Crystal & Space group & System & Functional & Result & measured \\
\hline
orthorhombic Mg₂Sc₂Ni & No. 69 & - & r2SCAN meta-GGA & volumetric mass density 3.249 g/cc; average nearest-neighbor distance 2.884 Å; mean bond length at the Ni site for 8-fold coordination 2.712 Å & - \\
tetragonal CaMgAu₂Si & No. 119 & same cell size and shape as CaMgAu₂Al & WC & electronic density of states near the Fermi level (within about 0.2 eV) 0.530 states/eV per atom & - \\
trigonal Pt₂Cd₃ & No. 164 & - & DFT-LDA & electronic density of states near the Fermi level (within about 0.2 eV) 0.374 states/eV per atom & - \\
triclinic Al₅Ge₃ & No. 1 & - & DFT (PBEsol) & frequency of the lowest Γ-point optical mode (negative values denote imaginary frequencies) 53.15 cm-1 & - \\
rhombohedral La₂PtTe & No. 166 & - & PET-OMat-S (machine-learned potential) & compression modulus 55 GPa & - \\
TaSi2C3 & P3m1 & - & r2SCAN meta-GGA & lattice parameter a 3.164 Å; c lattice constant 8.050 Å; volumetric mass density 6.500 g/cc; average nearest-neighbor distance 1.931 Å & - \\
cubic LiAlC & No. 216 & - & WC & formation energy -0.11 eV/atom & - \\
monoclinic Ta₂S₅ & No. 15 & - & r2SCAN meta-GGA & formation energy -0.95 eV/atom & - \\
tetragonal Zn₄SnSe₅ & No. 139 & - & r2SCAN meta-GGA & electronic density of states near the Fermi level (within about 0.2 eV) 0.190 states/eV per atom & - \\
monoclinic Y₂CoAl₃ & No. 8 & - & r2SCAN+rVV10 & cell volume per atom 19.6 A^3/atom & - \\
beta-Si3N4 & P63/m & at 9 GPa & r2SCAN meta-GGA & cell volume per atom 10.1 A^3/atom & Si3N4 (P63/m) at ambient pressure: volume 10.39 Å³/atom (200 K, diffraction) \\
tetragonal K₂Rb₂SSe & No. 99 & - & HSE06 hybrid DFT & volumetric mass density 2.707 g/cc; average nearest-neighbor distance 3.169 Å; lattice parameter a 5.109 Å; c lattice constant 8.465 Å; average nearest-neighbor distance at the 12-coordinate Rb site 3.683 Å & - \\